First-principles data

Sc3AlAsS3 in Immm by GGA-PBEsol → average volume per atom 17.8 A^3/atom
EuGe2-type BaSi2, +5.4% [0001]/[1-100] shear strain by GAM → DOS within ~0.2 eV of EF 0.524 states/eV per atom, avg. Fermi velocity vF 5.637 10⁵ m/s, polarization-averaged intraband plasma energy 4.910 eV, mean ρ0 × λ over crystal directions 13.84 10⁻¹⁶ Ω m²
Al1 As2 B4 P3 in R3m, at 1.5 GPa by r²SCAN → calculated direct band gap 1.909 eV
Al1 B1 N2 in Pmn21, (001) in-plane biaxial strain of -1.5% by r²SCAN → distance from nitrogen to the furthest atom in its first coordination sphere 1.855 Å, strain perpendicular to the (001) plane 0.975 %
Pt1 S3 Se1 Sn1 in Cm, uniaxial [001] strain of +2% by DD-PBE0 → calculated energy gap 1.05 eV
vanadium sulfide (V2S3) in R-3c, at 4 GPa by PET-MAD-S 1.6 (machine-learned potential) → average volume per atom 15.1 A^3/atom
intermetallic HfV4W in F-43m, lattice fixed to that of TiV4W by r²SCAN → lowest optical-branch frequency at the BZ center (negative for an imaginary mode) 160.5 cm-1
Y2CBr2 in R-3m by DFT-LDA → average volume per atom 22.2 A^3/atom
Ta4AlC2As in P-6m2 by SCAN → average volume per atom 14.0 A^3/atom
α-MoO3 in Pnma by r2SCAN+rVV10 → average volume per atom 12.4 A^3/atom [measured: volume = 12.68 Å³/atom (diffraction)]
yttrium cobalt germanide (YCo2Ge2) in I4/mmm by DFT-LDA → DOS within ~0.2 eV of EF 0.655 states/eV per atom
wurtzite BeS by r²SCAN → average volume per atom 14.5 A^3/atom
Rh4As4Te3S in Cm by MACE-MPA-0 (machine-learned potential) → lowest optical-branch frequency at the BZ center (negative for an imaginary mode) 98.47 cm-1
W2MnSe4Te2 in P3m1 by HSE (remark: not the ground state; doubtful: it includes the strain energy of another functional's geometry) → formation energy from the elements -0.41 eV/atom
defect chalcopyrite CdIn2Te4 in I-4, at 3 GPa by HSE → calculated energy gap 1.68 eV [measured: CdIn2Te4 (I-4) at ambient pressure: band gap = 1.2 eV (295 K, photocurrent spectroscopy)]
intermetallic MnAgGa in P63/mmc, lattice fixed to that of MnCuGa by HSE → calculated energy gap 0.00 eV
In1 N4 P1 Zn2 in I-4 by HSEsol → calculated direct band gap 3.358 eV
hexagonal LiO in P63/mmc, +4.5% shear strain between [0001] and [11-20] by MVS → calculated direct band gap 2.832 eV [measured: unstrained LiO (P63/mmc): optical gap = 3.0 eV (powder, 295 K, UV/Vis diffuse reflectance)]
monoclinic Ga2S3 by HSE → calculated energy gap 2.99 eV [measured: band gap = 3.05 eV (monoclinic, single crystal, 300 K, thermoreflectance)]
Mg4BiSbN6 in Cm by r2SCAN+D3(BJ) → direction-averaged optical dielectric constant 5.718, orientationally averaged refractive index in the long-wavelength limit 2.391
C2 Li1 N3 in Cmcm by r2SCAN+D3(BJ) → average volume per atom 10.9 A^3/atom
dolomite CaMgC2O6 in R-3, +1.5% uniaxial strain along [0001], other dimensions held by PET-OMAD-S (machine-learned potential) → energy relative to the unstrained structure 0.786 meV per atom, uniaxial stress (+ tensile, − compressive) 1.558 GPa
intermetallic AuCu3 in Pmmm by GGA-PBEsol → lowest optical-branch frequency at the BZ center (negative for an imaginary mode) 94.89 cm-1, dimensionless electron–phonon coupling λel-ph 0.158, electron mean free path at 300 K 31.10 nm [measured: AuCu3 (ordered, Pm-3m): electron–phonon coupling constant = 0.13 (4.2 K, ordered (annealed) alloy, point-contact lambda derived from spectra, point-contact spectroscopy)]
C1 Sc2 Si1 Ti1 in P4/mmm by HSE → compression modulus 133 GPa